Ba$_{2}$InNbO$_{6}$ (space group P4/mmm), at 3 GPa
functional: PBE+rVV10L
calculated E$_{gap}$: 0.16 eV

Ga$_{5}$AlP$_{3}$As$_{3}$ (space group Pm)
functional: PBEsol+D3(BJ)
calculated E$_{gap}$: 0.94 eV

Ca$_{2}$ZrTiO$_{6}$ (space group P4/mmm)
functional: DFT-HSE06
calculated E$_{gap}$: 3.10 eV

MgZn$_{2}$O$_{3}$ (space group Cm), -0.75% biaxial strain in the (001) plane
functional: DFT (LDA)
calculated E$_{gap}$: 1.56 eV
lab value: MgZn2O3 (alloy, P63mc): band gap 3.99 eV (film, optical transmission)

MnWO4 (space group P2/c), spins alternating (001) planes
functional: DFT-HSE06
calculated E$_{gap}$: 2.43 eV

rock-salt ScN (space group Fm-3m)
functional: PBE0
remark: doubtful: the step to a band edge, which was taken from another method's bands, may not hold here
calculated E$_{gap}$: 1.60 eV
lab value: band gap 0.9 eV

GeSnCl$_{4}$ (space group C2/m)
functional: DFT (LDA)
calculated E$_{gap}$: 2.18 eV

anatase-type ZrO2 (space group I41/amd), +2% biaxial strain in the (001) plane
functional: GW (G0W0 from PBE)
calculated E$_{gap}$: 5.38 eV
lab value: unstrained ZrO2 (phase not stated): band gap 5.8 eV

Tl$_{2}$SnPbI$_{6}$ (space group P4/m)
functional: optB88-vdW
calculated E$_{gap}$: 1.19 eV

hexagonal LaBr$_{3}$, +1.2% biaxial strain in the (0001) plane
functional: DFT-HSE06
calculated E$_{gap}$: 4.51 eV
lab value: unstrained LaBr3 (P63/m): band gap 5.9 eV

In$_{2}$AlP$_{2}$As (space group P3m1), on the lattice of In2GaP2As
functional: HSE03
calculated E$_{gap}$: 1.24 eV

Pb$_{4}$Sn$_{2}$Nb$_{2}$O$_{13}$ (space group Imm2)
functional: HSE06@PBE
calculated E$_{gap}$: 2.46 eV

TiCoCuAl (space group P4mm), +1% uniaxial strain along [100]
functional: DFT-PBEsol
calculated E$_{gap}$: 0.00 eV

Sn2SSe (space group Pmmn)
functional: LDA (VWN)
calculated E$_{gap}$: 0.00 eV

Pb$_{3}$Ge (space group C2/m), on the lattice of Sn3Ge
functional: DFT-r2SCAN
calculated E$_{gap}$: 0.00 eV

AlP (space group F$\bar{4}$3m), on the lattice of AlAs
functional: GW (G0W0 from PBE)
calculated E$_{gap}$: 2.51 eV
lab value: unstrained AlP (F-43m): band gap 2.45 eV (300 K, indirect)

AlBN$_{2}$ (space group R3)
functional: vdW-DF-cx
calculated E$_{gap}$: 2.04 eV

Na$_{3}$Pb$_{2}$ (space group C2/m), +3% shear strain between [001] and [010]
functional: DFT-PBE
calculated E$_{gap}$: 0.00 eV

KLiTa$_{2}$O$_{6}$ (space group R3), -0.75% biaxial strain in the (0001) plane
functional: DFT-HSE06
calculated E$_{gap}$: 4.42 eV

MgSiN$_{2}$ (space group R3m)
functional: GW (G0W0 from PBEsol)
calculated E$_{gap}$: 3.14 eV
lab value: MgSiN2 (Pna21): band gap 5.6 eV (X-ray emission and absorption)

KBaHfNbO6 (space group F-43m)
functional: rSCAN
calculated E$_{gap}$: 2.86 eV

Nb$_{2}$Mo$_{2}$O$_{11}$ (space group R$\bar{3}$m)
functional: r²SCAN+D3(BJ)-ATM
calculated E$_{gap}$: 2.59 eV

Mg2Cd3Hg3Te8 (space group P222)
functional: vdW-DF-cx
calculated E$_{gap}$: 0.58 eV

Ge3Si3N8 (space group R3), +1.5% biaxial strain in the (0001) plane
functional: DFT-PBE
calculated E$_{gap}$: 2.44 eV